DFT results

Calculations on holes in kyanite (Al2SiO5) [P-1] with r2SCAN + spin-orbit coupling yield a S (600 K, doping 1e+18 cm⁻³) of 752 uV/K, a S (600 K, doping 1e+19 cm⁻³) of 553 uV/K, a S (600 K, doping 1e+20 cm⁻³) of 355 uV/K and a S (600 K, doping 1e+21 cm⁻³) of 162 uV/K.

Calculations on half-Heusler ScPdSb with r2SCAN (remark: signs depend on the cell's orientation) yield an electrooptic constant r41 of 2.47 pm/V.

With r2SCAN+rVV10, we obtain for BaSrGeS₄ [P2₁/m] a formation enthalpy of -1.71 eV atom⁻¹.

With PBEsol + spin-orbit coupling, we obtain for ThNi₂B₂C [I4/mmm] a plasma frequency along the a axis of 5.4 eV and a c-axis plasma frequency of 4.4 eV.

With HSE06, we obtain for Ca₂LaAgF₈ [I4/mmm] a high-frequency dielectric constant of 2.31, an optical refractive index of 1.52, an optical birefringence of 0.003, a normal-incidence reflectivity from ε_∞ of 0.043 and an electronic polarizability α_e of 12.7 Å³ per formula unit.

Calculations on Mn₂PdO₆ [P3̄1m] with r2SCAN+U+rVV10 yield a mean phonon frequency ⟨ω⟩ for Mn atoms of 328 1/cm, a mean phonon frequency ⟨ω⟩ for Pd atoms of 267 1/cm and a mean phonon frequency ⟨ω⟩ for O atoms of 497 1/cm.

Calculations on Ru4Si3 [Pnma] with r2SCAN yield a Ru a-axis RMS displacement at 298 K of 0.060 angstrom, a Ru rms displacement from equilibrium along b, ⟨u_b²⟩^(1/2), at 298 K of 0.061 angstrom, a root mean square atomic displacement (Ru, ∥ c, 298 K) of 0.059 angstrom, a Si a-axis RMS displacement at 298 K of 0.080 angstrom, a Si rms displacement from equilibrium along b, ⟨u_b²⟩^(1/2), at 298 K of 0.063 angstrom and a root mean square atomic displacement (Si, ∥ c, 298 K) of 0.074 angstrom.

Calculations on AlSiSe [R3̄m] with HSE06 yield a high-frequency dielectric constant of 6.90, an optical refractive index of 2.63, an optical birefringence of 0.363, a normal-incidence reflectivity from ε_∞ of 0.201 and an electronic polarizability α_e of 11.1 Å³ per formula unit.

With r2SCAN, we obtain for Mg3ZnO4 [P-43m] an elastic constant C11 of 161 GPa, an elastic constant C12 of 117 GPa and an elastic constant C44 of 81.5 GPa.

With r2SCAN+rVV10 and r2SCAN, we obtain for SnP₂Se₃S₃ [R3] a Fröhlich α (electrons) of 0.592, a conduction-band polaron binding energy of 15 meV, a polaron-renormalized electron effective mass of 0.34 m_0, a valence-band Fröhlich constant of 1.01, an E_b (hole polaron) of 25 meV and a polaron mass for holes of 1.0 m_0.

Calculations on Na2PtH4 [I4/mmm] (at 300 K) with r2SCAN yield a Λ_median of heat-carrying phonons of 17 nm, a median v_g of heat-carrying phonons of 1.7 km s⁻¹ and a median phonon scattering time for heat-carrying modes of 10 ps.

Calculations on CuAu-ordered copper indium telluride with r2SCAN+rVV10 and r2SCAN yield a square of the largest thickness-shear coupling factor k of 0.1 %, a maximum e_31,f of 0.05 C m⁻² and a largest energy harvesting figure of merit e_31,f²/ε of 0 GPa.

Calculations on electrons as charge carriers in Zr₂Ni₂InSb [I4̄2d] with r2SCAN + spin-orbit coupling (remark: The undoped crystal's own electrons and holes change the coefficient by 10 μV/K or more up to 10¹⁸ per cm³ at 600 K and up to 10¹⁹ at 900 K, and the second set's often at heavier doping and lower temperature too. Those values hang on the gap, and on giving electrons and holes the same relaxation time. HSE06 gives these bands a gap of 0.58 eV) yield a (PF/τ)_max (300 K) of 16 ×10¹⁰ W/(m K² s), a (PF/τ)_max (600 K) of 37 ×10¹⁰ W/(m K² s) and a (PF/τ)_max (900 K) of 61 ×10¹⁰ W/(m K² s).

With r2SCAN, we obtain for CuZnCr₄S₈ [F4̄3m] (temp. 300 K) a Λ_median of heat-carrying phonons of 170 nm, a median v_g of heat-carrying phonons of 3.0 km s⁻¹ and a median phonon scattering time for heat-carrying modes of 52 ps.

With r2SCAN+U, we obtain for Ca₂Mn₃O₈ [C2/m] a volume per atom of 11.5 Å3/atom. As measured, it has a volume of 11.53 Å³/atom (diffraction).

With HSE06 + spin-orbit coupling, we obtain for holes in C₃H₄AgN₃ [Pna2₁] a S (900 K, doping 1e+18 cm⁻³) of 799 uV/K, a S (900 K, doping 1e+19 cm⁻³) of 600 uV/K, a S (900 K, doping 1e+20 cm⁻³) of 402 uV/K and a S (900 K, doping 1e+21 cm⁻³) of 202 uV/K.